Simulation summary

| Formula | Space group | System | Theory | Remark | Result | experimental value |
|---|---|---|---|---|---|---|
| TaNbO4 | C2/m | - | r2SCAN | - | mean surface energy of the equilibrium shape 1.11 J/m²; share of the equilibrium shape on its main form of face 36 %; flatness of the equilibrium shape 1.3; elongation of the equilibrium shape 1.3; sphericity of the equilibrium shape 0.87; formation energy of a 5 nm particle -2.757 eV per atom | - |
| TiNbTc2 | Fm-3m, No. 225 | - | r2SCAN+rVV10 | - | volume 15.3 Å³ per atom | - |
| Dion–Jacobson layered perovskite CsSr2Nb3O10(001) | - | - | r2SCAN | may be polar | surface energy 1.34 J/m² | - |
| ErTi4N6 | Cmcm | (130) surface | r2SCAN | - | surface energy 1.46 J/m² | - |
| NiAs-type platinum monobismuthide | - | - | r2SCAN+rVV10 | - | volume 22.7 Å³ per atom | volume = 22.13 Å³/atom (diffraction) |
| ScAlN2 | Pmc21 | (130) surface | r2SCAN | - | surface energy 1.86 J/m² | - |
| Pb3(BO3)2 | C2/m, No. 12 | - | r2SCAN | - | magnetic moment 0.00 μB per atom | - |
| NbRh(11-1) | P2/m, No. 10 | - | r2SCAN | - | surface energy 2.40 J/m² | - |
| Fe7Co4Ga | C2/m, No. 12 | - | r2SCAN | - | magnetic moment 2.15 μB per atom | - |
| Hf2Zr8MnSb5 | I422 | (100) surface | r2SCAN | - | surface energy 1.46 J/m² | - |
| Hf5C4N | Immm | - | r2SCAN | - | shear modulus 205 GPa; Young's modulus 484 GPa | - |
| Zn2SnGeP4 | I-4 | - | r2SCAN | - | formation energy -0.27 eV per atom | - |
| Cu2In2TeS3 | C2 | - | r2SCAN+rVV10 | - | computed band gap 0.34 eV | - |
| thortveitite-type scandium pyrogermanate | C2/m, No. 12 | - | r2SCAN | - | formation energy -2.75 eV per atom | - |
| YB | R-3m, No. 166 | - | r2SCAN | - | computed band gap 0.00 eV | - |
| thallium hexachlorostannate (Tl2SnCl6) | Fm-3m, No. 225 | - | DD-RSH-CAM | - | computed band gap by DD-RSH-CAM 5.21 eV | - |